DFT results

In3P2As (space group I-4m2) (biaxially strained by -0.8% in the (100) plane) was studied in GFN1-xTB (tight binding), where its total energy per atom referenced to zero strain equals 1.030 meV atom⁻¹ and its direction-averaged in-plane stress σ_ip (positive for tension) equals -0.772 GPa.
AgCuVO3 (space group Pnna) was studied in DFT-r2SCAN, where its maximum local spin moment equals 1.290 μ_B.
BaAl2ZrO6 (space group R32) was studied in DFT-PBE, where its ΔH_f equals -2.84 eV per atom.
HfSn3O8 (space group Cmmm) (-1.5% biaxial strain in the (001) plane) was studied in DFT-PBE, where its lowest Γ-point phonon frequency excluding acoustic modes (imaginary reported as negative) equals 92.18 cm⁻¹, its average high-frequency dielectric constant equals 4.559 and its directionally averaged long-wavelength refractive index equals 2.135.
Pt2Ge (space group P63/mmc) was studied in DFT-PBE, where its density of states within about 0.2 eV of the Fermi energy equals 0.521 states/eV per atom.
NbWO4 (space group I-4m2) (+2.25% strain applied along the [100] axis) was studied in DFT (LDA), where its atomic volume equals 10.9 A^3/atom.
TaNbSb2 (space group P1) (P1-ordered, unlike-pair fraction 56%) was studied in DFT-PBEsol, where its atomic volume equals 20.7 A^3/atom.
SrPbSn2O6 (space group I-42m) (+2% [001] uniaxial strain, lateral dimensions fixed) was studied in DFT-PBE, where its uniaxial stress σ (positive in tension) equals 4.565 GPa.
Within LAK, Ruddlesden-Popper Sr2SnO4 (space group I4/mmm) (biaxially strained by +0.75% in the (001) plane) is found to have a calculated bandgap of 3.37 eV. Measurements on unstrained Sr2SnO4 (Cmce) find an optical gap of 4.6 eV (roughly, at an unstated temperature, by optical absorption).
Within PET-OMat-S (machine-learned potential), Fe3Co10Pt (space group P3m1) is found to have a ΔH_f of 0.05 eV per atom.
Within GW (G₀W₀@PBE), AlSb (space group F-43m) (+1.6% biaxial strain in the (001) plane) is found to have a calculated bandgap of 1.53 eV. Measurements on unstrained AlSb (F-43m) find a band gap of 1.62 eV (300 K).
InGa2Sb3 (space group Imm2) was studied in PET-MAD-S 1.6 (machine-learned potential), where its lowest Γ-point phonon frequency excluding acoustic modes (imaginary reported as negative) equals 50.34 cm⁻¹.
Within PET-OMat-S (machine-learned potential), Al2AsP (space group R3m) is found to have an atomic volume of 22.2 A^3/atom.
Within MACE-MPA-0 (machine-learned potential), Ba2PbHfO6 (space group P4/mmm) is found to have a bulk modulus of 127 GPa.
Mg4Al6O12S (space group I-43m) was studied in SevenNet-l3i5+D3(BJ) (machine-learned potential), where its bulk modulus equals 98 GPa.
WMoO6 (space group Imma) (-0.5% biaxial strain in the (100) plane) was studied in DFT-r2SCAN, where its maximum first-shell bond length around molybdenum equals 1.893 Å and its lattice strain perpendicular to the (100) planes equals 0.065 %.
ZrGeO4 (space group P-4m2) was studied in MACE-MPA-0 (machine-learned potential), where its lowest Γ-point phonon frequency excluding acoustic modes (imaginary reported as negative) equals -69.05 cm⁻¹.
Within DFT-PBEsol, LaYNb2O8 (space group C2) is found to have an a-axis length of 7.112 Å, a b-axis lattice constant of 11.15 Å, a c-axis length of 5.107 Å, a crystal density of 5.854 g/cm³, a mean nearest-neighbour (NN) spacing of 1.963 Å and a lattice parameter β (conventional cell) of 130.6 °.
Within DFT-r2SCAN, body-centered cubic W is found to have a bulk modulus of 332 GPa. As measured, it has a bulk modulus of 308 GPa (bcc, earlier compression experiment).
Within CHGNet 0.3.0 (machine-learned potential), Si2C3 (space group I-4m2) is found to have an atomic volume of 9.5 A^3/atom.
Within DFT-PBEsol, CoNi (space group P4/mmm) (+1.5% biaxial strain in the (001) plane) is found to have a lattice strain perpendicular to the (001) planes of -1.722 %.
Within DFT-PBEsol, Bi2MoO6 (space group Cmce) is found to have a maximum first-shell bond length around molybdenum of 1.924 Å.
Within MACE-MPA-0 (machine-learned potential), PbCoSO (space group Cmcm) is found to have a lowest Γ-point phonon frequency excluding acoustic modes (imaginary reported as negative) of -170.5 cm⁻¹.
L12 MnPt3 was studied in DFT-PBEsol, where its atomic volume equals 14.5 A^3/atom. In the lab, it shows a volume of 14.80 Å³/atom (diffraction).